Calculated properties

lithium strontium nickel fluoride (LiSrNiF6) [Cc, monoclinic]
functional: r2SCAN+U
remark: the magnetic order is undecided
magnetic moment: 0.11 Bohr magnetons per atom

CoCuAl2 [Fm-3m]
functional: r²SCAN
theoretical bandgap energy: 0.00 eV

vanadium aluminum boride (VAlB) [Cmcm, orthorhombic]
functional: PBE
atomic volume: 11.0 Å³ per atom

SmH2 [Fm-3m]
functional: r²SCAN
remark: 4f levels left out
theoretical bandgap energy: 0.00 eV

Na2CS3 [C2/c]
functional: HSE06
theoretical smallest direct gap: 2.82 eV

ferric oxyhydroxide [P21/c, monoclinic]
functional: r2SCAN+U
mass density: 4.43 g/cm^3
formation energy ΔEcp relative to the most competing phases: 8 meV per atom
measured: FeO(OH) (α, goethite, Pnma): density 4.2 g/cm³

molybdenum chromium cobalt boride (MoCrCo2B6) [Amm2, orthorhombic], non-spin-polarized
functional: PBE
atomic volume: 8.0 Å³ per atom

Na3Mn2Si2O8 [P1]
functional: PBE
mass density: 2.88 g/cm^3
formation energy ΔEcp relative to the most competing phases: 74 meV per atom
energy of cohesion: 5.09 eV per atom
DOS at the Fermi level: 0.40 per eV per atom

zinc beryllium selenide (ZnBe2Se3) [Cmc21, orthorhombic]
functional: HSE06
theoretical smallest direct gap: 4.10 eV

ZrNBr [Pmmn]
functional: optB86b-vdW
formation energy: -1.74 eV per atom

gadolinium ytterbium oxide (Gd2Yb5O8) [Cmmm, orthorhombic]
functional: r²SCAN
atomic volume: 14.8 Å³ per atom

Rb2FeCl4 [I4/mmm]
functional: r2SCAN+U
magnetic moment: 0.00 Bohr magnetons per atom

Mn-Ru-Pd compound Mn2RuPd [Fm-3m, cubic]
functional: r²SCAN
formation energy: -0.22 eV per atom

barium cobalt oxide (Ba6Co7O20) [P-3m1, trigonal]
functional: a learned potential, on a structure that the potential relaxed and DFT didn't
MLIP-relaxed volume (no DFT relaxation): 13.77 Å³ per atom
ΔEf with both energy and relaxation from an ML potential instead of DFT: -1.836 eV per atom
energy relative to competing phases from a machine-learning potential, on a geometry optimized with the potential but not with DFT: 126 meV per atom

lithium magnesium iron fluoride (LiMgFeF6) [R3, rhombohedral]
functional: r2SCAN+U
mass density: 3.30 g/cm^3

potassium cobalt gallium oxide (K2CoGaO4) [C2, monoclinic]
functional: r2SCAN+U
maximum atomic magnetic moment μ_max: 2.76 Bohr magnetons
magnetisation μ0M: 0.00 T
E(lowest non-FM order) − E(FM): -229 meV per magnetic atom

lutetium oxyfluoride [Pca21, orthorhombic]
functional: HSE06
theoretical smallest direct gap: 6.47 eV

BaHf(BO3)2 [R-3c, rhombohedral]
functional: PBE
theoretical bandgap energy: 4.85 eV

lithium manganese tantalum oxide (LiMn2TaO6) [R3, rhombohedral]
functional: r²SCAN
theoretical smallest direct gap: 1.36 eV

cesium zinc aluminum fluoride (CsZnAlF6) [Imma, orthorhombic]
functional: PBE
mass density: 4.12 g/cm^3
formation energy ΔEcp relative to the most competing phases: -36 meV per atom
energy of cohesion: 4.38 eV per atom

BaBiO2Cl [Cmcm]
functional: r2SCAN+rVV10
atomic volume: 21.5 Å³ per atom

Ti2O [P-3m1]
functional: r²SCAN
theoretical bandgap energy: 0.00 eV

pyrargyrite Ag3SbS3 [R3c]
functional: HSE06
theoretical bandgap energy: 1.31 eV
measured: optical gap 1.93 eV (pyrargyrite, single crystal, 300 K, synthetic crystal, absorption edge)

rubidium palladium hydride (Rb3PdH5) [P4/mbm, tetragonal]
functional: r²SCAN
atomic volume: 20.0 Å³ per atom
measured: volume 20.24 Å³/atom (diffraction)